Computed values

CrMn2Ga [Fm-3m], +1.2% (001) biaxial strain by r2SCAN (remark: doubtful: the run may have ended in a false, metastable or unconverged electronic or spin state) -> cell volume per atom 15.4 A^3/atom
Y5C [C2/m] by PBEsol -> cell volume per atom 26.8 A^3/atom
ScGaAlN3 [I4mm], +1.5% (110) biaxial strain by r2SCAN -> cell volume per atom 10.0 A^3/atom
In2NSb [R3m] by PBEsol -> cell volume per atom 21.9 A^3/atom
RhPt2NiAl4 [Cmmm] by PBEsol -> cell volume per atom 13.4 A^3/atom
lanthanum copper oxytelluride [P4/nmm] by PBEsol -> cell volume per atom 19.6 A^3/atom
Ta2Si [I4/mcm], +2.4% uniaxial strain along [100] by rSCAN -> cell volume per atom 16.2 A^3/atom
tetragonal barium dioxide by r2SCAN -> cell volume per atom 16.6 A^3/atom [lab value: volume = 16.52 Å³/atom (diffraction)]